Li3TbBi2 (P-3m1): calculated and measured properties

Volume: calculated: MACE-MPA-0 (machine-learned potential) 22.72 Å³/atom; HSE06 22.63 Å³/atom; PBEsol 22.23 Å³/atom; SevenNet-0 (machine-learned potential) 23.09 Å³/atom; r2SCAN 22.72 Å³/atom; PET-OMat-S (machine-learned potential) 23.02 Å³/atom | measured: 22.48 Å³/atom (200 K, diffraction)
Lattice constant c: calculated: PBEsol 7.201 Å | measured: 7.309 Å (single crystal, 200 K, single-crystal X-ray diffraction)
Lattice constant a: calculated: PBEsol 4.625 Å | measured: 4.617 Å (single crystal, 200 K, single-crystal X-ray diffraction)